First-principles data

Compound  Symmetry  Case  observed  Method  Remark  Volume [Å³/atom]
BaPt4O8  R-3m  -  -  SevenNet-l3i5 (machine-learned potential)  -  16.5
Sc6LuGaO  No. 216  -  -  SevenNet-0 (machine-learned potential)  -  19.7
ordered Cd0.125Hg0.875Te  No. 12  at 0.5 GPa  -  PBEsol  -  26.9
Sc2Au2Ag3  C2/m  -  -  r2SCAN  -  18.2
BaCaMn4As4  Pm  +1% biaxial strain in the (001) plane  -  PET-OMat-S (machine-learned potential)  -  20.6
UFeS3  No. 63  -  -  SevenNet-l3i5 (machine-learned potential)  -  16.6
YPdAu4  No. 63  -  -  HISS  -  18.6
C2N2  No. 61  at 2 GPa  -  r2SCAN+D3(BJ)  -  13.7
Ga4AlN2As3  No. 160  -  -  r2SCAN  -  17.7
Li4Sr4Bi3Sb  No. 107  -  -  PBEsol  -  28.1
1T''-NbTe2  -  -1.5% biaxial strain in the (100) plane  unstrained NbTe2 (C2/m): volume = 26.20 Å³/atom (diffraction)  PBEsol  -  24.7
Ti2PtNiSi2  No. 160  -1.2% uniaxial strain along [11-20]  -  PBEsol  -  15.3
K2O  R-3m  -  K2O (Fm-3m): volume = 22.22 Å³/atom (diffraction)  r2SCAN+D3(BJ)  -  22.4
InB3N4  No. 44  -  -  rev-vdW-DF2  -  11.4
RbNaCdTe2  No. 5  -  -  MACE-MPA-0 (machine-learned potential)  -  36.9
Si3NbO8  No. 65  -  -  r2SCAN  doubtful: it relaxed to a cell whose proportions differ from the given one's by over 8%  9.3